First-principles data

ZrWN2 in P-6
functional: DFT (PBEsol)
volume: 11.6 Å³ per atom

TaNbW2 in P2/m
functional: DFT (PBEsol)
volume: 16.5 Å³ per atom

SnGeSi2O8 in Immm, at 12 GPa
functional: PET-OMAD-S (machine-learned potential)
volume: 8.9 Å³ per atom

BaZrO2 in R3m, -1% uniaxial strain along [0001]
functional: DFT (PBE)
volume: 20.8 Å³ per atom

InGaAl2Sb4 in R3m
functional: PBE+D3
volume: 31.0 Å³ per atom

InGaSSe in P3m1
functional: DFT-LDA
volume: 23.9 Å³ per atom

hexagonal CuSe
functional: MACE-MPA-0 (machine-learned potential)
volume: 20.6 Å³ per atom
experiment: volume 19.31 Å³/atom (diffraction)

BiSbTe4 in C2/m
functional: DFT (PBEsol)
volume: 31.4 Å³ per atom

NaKCl2 in P4/mmm
functional: revPBE
volume: 30.3 Å³ per atom

LaYO3 in P3m1
functional: DFT (PBEsol)
volume: 14.6 Å³ per atom

PbCdO2 in P4/mmm
functional: rVV10
volume: 16.1 Å³ per atom

Hg4ZnSe5 in R3m, -1% biaxial strain in the (0001) plane
functional: DFT (PBEsol)
volume: 27.3 Å³ per atom

Ba3Pb3Ta4S16 in C2/m
functional: PET-OMat-S (machine-learned potential)
volume: 30.0 Å³ per atom

Nb3Cr2N5 in C2/m
functional: PET-OMat-S (machine-learned potential)
volume: 10.2 Å³ per atom

In3Sn2 in Fmmm, +2.4% biaxial strain in the (001) plane
functional: DFT-LDA
volume: 25.8 Å³ per atom

Cd2STe in P-4m2, +0.5% biaxial strain in the (110) plane
functional: DFT (PBE)
volume: 31.0 Å³ per atom

CrMoC2 in R-3m, -1% biaxial strain in the (0001) plane
functional: rSCAN
volume: 9.6 Å³ per atom

NaCl-type LaSb, +1% biaxial strain in the (001) plane
functional: DFT (PBE)
volume: 35.7 Å³ per atom
experiment: unstrained LaSb (Fm-3m): volume 34.17 Å³/atom (diffraction)

AlInPAs in R3m
functional: GFN1-xTB (tight binding)
volume: 23.7 Å³ per atom

NaBiS2 in R-3m
functional: DFT (PBE)
volume: 24.4 Å³ per atom

CrAlHfN3 in I4mm
functional: MACE-MPA-0 (machine-learned potential)
volume: 9.9 Å³ per atom

Pb4Te3Se in Pm-3m
functional: MACE-MPA-0 (machine-learned potential)
volume: 34.3 Å³ per atom

GeSiCSn in Pmm2
functional: DFT (PBE)
volume: 18.5 Å³ per atom

Nd2Mn2SiS8 in Cmcm
functional: DFT (PBE)
volume: 20.9 Å³ per atom